DFT results

At the PBEsol level, L12 Al3Sc (Pm-3m) shows a volume of 16.9 Å³/atom.

According to PET-OMat-S (machine-learned potential), AlIn3N4 (P-43m) has a volume of 14.5 Å³/atom.

When TiO2 (P42/mnm) is measured, the volume is 10.39 Å³/atom (300 K, diffraction). At the MACE-MPA-0 (machine-learned potential) level, rutile (TiO2) shows a volume of 10.7 Å³/atom.

At the PBEsol level, TiZr3HfN5 (Imm2) shows a volume of 11.3 Å³/atom.

According to PBE+D3(BJ), ordered GaSe0.5S0.5 (R3m) has a volume of 23.2 Å³/atom.

At the PW91 level, Ba4HfZrPb2O12 (I4/mmm) shows a volume of 15.8 Å³/atom.

At the LDA level, Ni4Ti4SiGe3 (Pm) shows a volume of 12.9 Å³/atom.

According to MACE-MPA-0 (machine-learned potential), ordered Cd0.75Hg0.25Te (P-43m) has a volume of 36.9 Å³/atom.